Calculated properties

[r2SCAN meta-GGA] Fe2CoPt (R3m) (remark: doubtful: it includes the strain energy of another functional's geometry): formation energy = -0.1 eV/atom
[TPSS] PbSnSeTe (R3m, rhombohedral), (0001) biaxial strain, ε = -3.6%: volume = 30 Å³/atom
[SevenNet-l3i5 (machine-learned potential)] Ba₃Ti₂SnO₉ (Amm2, orthorhombic), +1.6% strain applied along the [001] axis: energy relative to the unstrained cell = 1.855 meV/atom, uniaxial stress, positive in tension = 2.602 GPa
[PBE+D4] CdZn₂O₃ (Imm2, orthorhombic), (100) biaxial strain, ε = +1.5%: volume = 14 Å³/atom
[WC] TiVC₂ (R3̄m, rhombohedral): density of states within about 0.2 eV of the Fermi level = 0.404 states/eV per atom, mean Fermi velocity = 4.190 10⁵ m/s
[DFT (PBE)] zinc-blende BeS (F-43m), -2% uniaxial strain along [001]: static dielectric constant = 7
[non-SCC DFTB (tight binding)] α-quartz SiO₂ (P3₂21, trigonal), (0001) biaxial strain, ε = +1%: volume = 13 Å³/atom; vs experiment: unstrained SiO2 (P3221): volume = 12.56 Å³/atom (diffraction)
[DFT (PBE)] ordered Ba₀.₅Sr₀.₅ZrO₃ (Cmcm, orthorhombic), (001) biaxial strain, ε = +0.8%: volume = 15 Å³/atom
[DFT (PBE)] Sr₂HfNbO₆ (I4/m, tetragonal): density of states within about 0.2 eV of the Fermi level = 0.249 states/eV per atom
[DFT (PBE)] ordered Mg₀.₅Zn₀.₅Se (P3m1, trigonal), +2.25% strain applied along the [0001] axis: energy relative to the unstrained cell = 2.448 meV/atom, uniaxial stress, positive in tension = 1.568 GPa
[PET-OMat-S+D3(BJ) (machine-learned potential)] MoSeTe (R3m, rhombohedral) (remark: without LO-TO splitting): highest zone-center phonon frequency = 322 cm-1
[HSE06@PBE] ordered Zn₀.₈₇₅Cd₀.₁₂₅S (P3m1, trigonal): calculated band gap = 3.0 eV
[PET-MAD-S 1.6+D3(BJ) (machine-learned potential)] 4H-SiC (P6₃mc, hexagonal), (101̄0) biaxial strain, ε = -0.5%: volume = 10 Å³/atom; vs experiment: unstrained SiC (R3m): volume = 10.36 Å³/atom (diffraction)
[r2SCAN meta-GGA] V2Ga4O9 (Pbam): largest spin moment on one atom = 1.860 μB
[rigid-ion Morse (force field)] ordered Zn₂Ge₀.₅Si₀.₅O₄ (I4̄, tetragonal), uniaxial strain ∥ [001]: +1.5%, transverse dimensions constant: energy relative to the unstrained cell = 1.593 meV/atom, uniaxial stress, positive in tension = 2.885 GPa
[HSE06 hybrid DFT] CdZnTe2 (P-4m2): calculated smallest direct gap = 1.974 eV